Computed values

| Formula | Space group | Case | experiment | Method | Remark | Result |
|---|---|---|---|---|---|---|
| beta-AgMgSb | P4/nmm | Si substituting for Sb, 1 in 8 | - | DFT (PBE) | - | DOS near E_F (about ±0.4 eV) 0.330 states/eV per atom |
| InGaP2(11-20) surface | R-3m, No. 166 | film thickness 3.8 Å | - | DFT-LDA | - | DOS near E_F (about ±0.2 eV) 0.228 states/eV per atom |
| Cs2SnCl6(111) surface | Fm-3m, No. 225 | film thickness 5.8 Å | - | HSEsol | - | EA 3.50 eV |
| SnGeSe2 | Pmc21 | sheet, 3 layers | - | DFT-LDA | - | theoretical E_gap 0.40 eV |
| chalcopyrite CdGeP2(110) surface | I-42d, No. 122 | film thickness 4.0 Å | - | revPBE | - | IP 5.41 eV |
| Ga2SeS | P-3m1 | neutral Ga-on-Se antisite (site 1 of 2), 48-atom cell | - | PBE+D3(BJ) | doubtful | cell spin magnetic moment 0.122 μ_B; largest single-site spin moment (m_max) 0.014 μ_B |
| InGaAlAs3 | P63mc | (10-10) surface, 10.6 Å film | - | DFT-LDA | - | IP 4.92 eV |
| GeSi3O8 | P2/m | neutral Si vacancy (site 1 of 2), 48-atom cell, from the pure elements | - | SevenNet-0 (machine-learned potential) | - | formation energy 14.90 eV |
| β-MgCl2 | P-3m1, No. 164 | Na_Mg, substituted fraction x = 1/9 | - | PBE+D3(BJ) | - | lattice constant a 3.671 Å; cell parameter along the c axis 5.665 Å; mean distance between the dopant and its 6 nearest neighbours 2.671 Å; change in cell volume per atom 0.203 % |
| Au3Ag3Sn2 | Amm2, No. 38 | Ni_Au (site 2 of 2), substituted fraction x = 1/12 | - | DFT (PBE) | doubtful | energy of substitution 0.35 eV |
| SrCaBrCl3 | R3m, No. 160 | - | - | rev-vdW-DF2 | - | electron effective mass m* 0.35 m₀ |
| Mg2Ge | - | (111) thin film, thickness ≈ 11 Å, Be substituted for the outermost Mg | - | DFT (PBE) | - | IP 4.87 eV |
| L12 CuNi3(111) surface | - | film thickness 4.0 Å | - | r2SCAN meta-GGA | doubtful: it includes the strain energy of another functional's geometry | surface energy 1.96 J/m² |
| HfN | I4/mmm | - | HfN (Fm-3m): plasma energy = 7.3 eV (film, 295 K, Drude-Lorentz fit to published optical spectra), plasma energy = 8.09 eV (film, 295 K, Drude-Lorentz fit to published optical spectra) | DFT (PBE) | - | DOS near E_F (about ±0.4 eV) 0.306 states/eV per atom; intraband plasma frequency ω_p (isotropic average) 9.128 eV; ħω_p,ab 9.112 eV; free-carrier plasma energy in the c direction 9.159 eV; product of resistivity and electron mean free path, averaged over directions 6.618 10⁻¹⁶ Ω m²; ρλ perpendicular to the c-axis 6.631 10⁻¹⁶ Ω m² |
| face-centered cubic Ru | - | - | Ru (hcp, P63/mmc): density = 12.4 g/cm³ (293 K) | DFT (PBE) | - | lattice constant a 3.809 Å; ρ_calc 12.14 g/cm³; mean nearest-neighbour distance 2.694 Å; mean interatomic distance between ruthenium and its 12 nearest neighbouring atoms 2.694 Å |
| Ge | Ia-3 | - | Ge (Fd-3m): volume = 22.64 Å³/atom (298 K, diffraction) | DFT (PBEsol) | - | cell volume per atom 21.0 A^3/atom |
| Ag2NiSn | P4/nmm, No. 129 | - | - | r2SCAN meta-GGA | - | lattice constant a 4.238 Å; cell parameter along the c axis 7.404 Å; ρ_calc 9.818 g/cm³; mean nearest-neighbour distance 2.712 Å; shortest interatomic distance d_min 2.609 Å |
| Mg2PCl(11-20) surface | P-6m2, No. 187 | film thickness 9.0 Å | - | DFT-LDA | - | IP 5.23 eV |
| WGeSi(010) surface | Cmcm, No. 63 | film thickness 12.1 Å | - | DFT (PBE) | - | surface energy 1.80 J/m² |
| BeZn2S2Te(010) surface | Imm2, No. 44 | film thickness 5.9 Å | - | r2SCAN meta-GGA | - | IP 5.07 eV |
| NbCd3(111) surface | Pm-3m, No. 221 | film thickness 7.3 Å | - | BLYP | - | theoretical E_gap 0.00 eV |
| CsRbNa4B2O6 | Pmm2, No. 25 | - | - | DFT (PBEsol) | doubtful: it includes the strain energy of another functional's geometry | energy of mixing ΔE_mix (reference states: CsNa2BO3 and RbNa2BO3, both in space group Pmmn) 1.252 meV/atom |
| WMoS3Se | P3m1 | neutral Se-on-S antisite (site 2 of 3), 24-atom cell, from the pure elements | - | PBE+D3(BJ) | - | formation energy 0.47 eV |
| CsCl-type RbBr(110) surface | - | film thickness 8.6 Å | - | PBE+D4 | - | EA 1.52 eV |
| AuInSn2 | - | (110) thin film, approximately 7 Å thick, indexed in the ordered unit cell, with Pd on the outermost In sites | - | DFT (PBE) | - | electron work function 4.30 eV |
| Sc2AlN3 | P-3m1, No. 164 | Zn_Al, substituted fraction x = 1/4 | - | DFT (PBEsol) | - | lattice constant a 3.099 Å; cell parameter along the c axis 7.478 Å; mean distance between the dopant and its 6 nearest neighbours 2.191 Å; change in cell volume per atom 1.282 % |
| GaAl3O6 | Cm, No. 8 | V_Al× (site 3 of 3), 30-atom host supercell, chemical potentials taken from the elemental phases | - | DFT (PBE) | - | formation energy 12.16 eV |
| Au3Ag3In2 | P2, No. 3 | V_Ag× (site 1 of 3), 32-atom host supercell, chemical potentials taken from the elemental phases | - | PET-MAD-S 1.6 (machine-learned potential) | - | formation energy 0.35 eV |
| GaAlAsBi | R3m | (11-20) surface, 10.8 Å film | - | PET-OMAD-S (machine-learned potential) | - | surface energy 0.39 J/m² |
| alpha′-CoFe(110) surface | - | film thickness 9.9 Å | - | DFT-LDA | - | electron work function 4.90 eV |
| Ta2NbC3(001) surface | Immm, No. 71 | film thickness 4.8 Å | - | RPBE | doubtful: it includes the strain energy of another functional's geometry | surface energy 3.38 J/m² |
| Ga2Al2N3P | Pmm2, No. 25 | V_N× (site 2 of 3), cell size N_atoms = 32 | - | DFT-LDA | - | mean radial shift ⟨Δr⟩ of the defect's first neighbours (negative if inward) -0.046 Å; maximum host-atom displacement 0.159 Å |